Calculated properties

* ZnS (space group P3m1), +1.6% (0001) biaxial strain: SevenNet-l3i5 (machine-learned potential) volume per atom 21 Å³/atom; vs observed: unstrained ZnS (16-layer polytype, P63mc): volume 19.78 Å³/atom (diffraction)